| Crystal | Symmetry | Case | Functional | Remark | Result | experiment |
|---|---|---|---|---|---|---|
| cubic Ni3Zn intermetallic | Pm-3m | in the Ni3Si lattice | r2SCAN+rVV10 | - | DOS near E_F (about ±0.2 eV) 0.658 states/eV per atom; mean carrier speed at the Fermi energy 3.517 10⁵ m/s; spin polarization near E_F -53.54 %; highest spin moment of any atom 0.475 μB | - |
| NiAs-type NiSb | - | - | PW91 | doubtful: it includes the strain energy of another functional's geometry | formation energy -0.25 eV atom⁻¹ | formation enthalpy -66.2 kJ/mol (γ) |
| SnC6 | P6/mmm | - | PET-OMat-S (machine-learned potential) | doubtful: it relaxed to a cell whose proportions differ from the given one's by over 8% | average volume per atom 18.4 A^3/atom | - |
| tetragonal PbTiO3 | P4mm | - | GGA-PBE | - | average volume per atom 14.0 A^3/atom | volume 12.63 Å³/atom (diffraction) |
| 3C-AlN | - | +2% (111) biaxial strain | MEAM (force field) | without LO-TO splitting | highest phonon wavenumber at q = 0 (without LO–TO splitting) 774 cm^-1 | AlN (F-43m): highest zone-centre phonon 646 cm⁻¹ (film, infrared spectroscopic ellipsometry) |
| tungsten sulfide (WS2) | - | sheet, isotropic in-plane strain of +1% | LAK | - | E_vac − E_F 6.08 eV | - |
| GeSe | - | sheet, uniaxial strain of +1.5% parallel to the shortest primitive vector | LDA | - | calculated VBM–CBM gap 0.82 eV | - |
| trigonal InGaNAs | P3m1 | - | GGA-PBEsol | doubtful | mean carrier speed at the Fermi energy 4.534 10⁵ m/s | - |
| orthorhombic ordered Al0.375Ga0.625N | Pmm2 | - | rev-vdW-DF2 | - | m_e* 0.22 m_e | - |
| rhombohedral vanadium chloride (VCl3) | R-3 | in the CrCl3 lattice | rev-vdW-DF2 | - | magnetic moment 0.50 μ_B/atom | - |
| orthorhombic potassium lanthanum hafnium oxide (KLaHf2O6) | Pmm2 | - | GW (G0W0@PBE) | - | calculated VBM–CBM gap 5.41 eV | - |
| trigonal CoAg2Al intermetallic | P3m1 | - | EAM (force field) | - | average volume per atom 15.5 A^3/atom | - |
| β-KBiS2 | - | in the TlBiS2 lattice | revPBE | without LO-TO splitting | highest phonon wavenumber at q = 0 (without LO–TO splitting) 240 cm^-1 | - |
| hexagonal ordered In0.75Ga0.25N | P6_3mc | ε_biax = +2% in the (10-10) plane, all other strains zero | MACE-MPA-0 (machine-learned potential) | - | E_strain 10.19 meV per atom; average in-plane stress (σ_xx + σ_yy)/2 (tensile > 0) 5.234 GPa | - |
| monoclinic In3Al3PAs5 | Cm | -4.5% [001] uniaxial strain | LDA | - | reciprocal of the direction-averaged inverse hole effective mass 0.119 m_e | - |
| orthorhombic tungsten molybdenum oxide (W2MoO9) | Cmmm | ε_biax = -2.25% in the (001) plane, all other strains zero | HSE06@PBE | - | calculated minimum direct band gap 2.733 eV | - |
| ilmenite-type MnCoO3 | - | - | r²SCAN | - | magnetic moment 0.00 μ_B/atom | saturation moment per atom 0.14 μB (ilmenite, approximate, per formula unit) |
| rhombohedral ZnSiPBi | R3m | external pressure of 0.5 GPa | GGA-PBE | - | a-axis lattice constant 4.046 Å; unit-cell parameter c 21.08 Å; density 5.558 g/cc; average distance from each atom to its closest neighbor 2.449 Å; min. P–1NN distance 2.341 Å; longest P–X distance (X = first-shell neighbor) 2.431 Å | - |
| Sn2PbSeTe2 | P3m1 | - | GGA-PBE | - | elastic stiffness coefficient c33 36.39 GPa; elastic stiffness coefficient c44 5.26 GPa; polycrystalline Poisson's ratio ν (Hill average) 0.342; v_L (polycrystal) 2.617 km/s; shear sound speed (polycrystalline) 1.283 km/s; θ_D from elastic constants 135.0 K | - |
| Hf2NiCu | Amm2 | - | GGA-PBEsol | - | longest Cu–X distance (X = first-shell neighbor) 2.735 Å | - |
| tetragonal Mg3F2Br4 | I4/mmm | -1.2% (001) biaxial strain | RPBE | - | reciprocal of the direction-averaged inverse hole effective mass 1.582 m_e; E_strain 1.472 meV per atom; average in-plane stress (σ_xx + σ_yy)/2 (tensile > 0) -0.639 GPa | - |
| hexagonal PdCu2Sn intermetallic | P-6m2 | - | PET-OMat-S (machine-learned potential) | - | elastic stiffness coefficient c11 97.24 GPa; elastic stiffness coefficient c12 128.0 GPa; elastic stiffness coefficient c13 81.67 GPa; elastic stiffness coefficient c33 148.1 GPa; elastic stiffness coefficient c44 28.47 GPa | - |
| rhombohedral scandium bismuth iron oxide (ScBi2FeO6) | R3 | ε_biax = +2.25% in the (0001) plane, all other strains zero | GGA-PBEsol | not the ground state | highest spin moment of any atom 3.690 μB; average in-plane stress (σ_xx + σ_yy)/2 (tensile > 0) 6.530 GPa | - |
| tetragonal ordered Hf0.5Zr0.5O2 | P-4m2 | +1.6% [001] uniaxial strain | GW (G0W0@LDA) | - | calculated minimum direct band gap 6.250 eV | - |
| rhombohedral ordered Al1.5Ga0.5O3 | R3 | external pressure of 4 GPa | GGA-PBEsol | - | static dielectric constant ε_0 10.9 | - |
| monoclinic ruthenium iron selenide (RuFeSe4) | P2/m | - | MACE-MPA-0 (machine-learned potential) | - | B_0 114 GPa | - |
| orthorhombic CuSiO3 | Pmn2_1 | external pressure of 2 GPa | LDA | - | average volume per atom 10.9 A^3/atom | CuSiO3 (R-3) at ambient pressure: volume 15.50 Å³/atom (diffraction) |
| orthorhombic VNBr | Cmmm | - | PET-OMat-S (machine-learned potential) | - | formation energy -0.39 eV atom⁻¹ | - |
| tetragonal In3P2Sb | I-4m2 | external pressure of 4.5 GPa | GGA-PBEsol | - | wavenumber of the lowest-lying optical phonon at the Brillouin zone centre (negative if imaginary) 32.45 cm^-1 | - |
| MnNiPI | P3m1 | - | GGA-PBE | - | magnetic moment 0.76 μ_B/atom | - |
| orthorhombic palladium gold tin antimonide (PdAuSn4Sb4) | C222 | - | MACE-MPA-0 (machine-learned potential) | - | formation energy -0.09 eV atom⁻¹ | - |
| monoclinic PbMg2SeTe2 | Cm | - | SevenNet-0 (machine-learned potential) | - | average volume per atom 35.0 A^3/atom | - |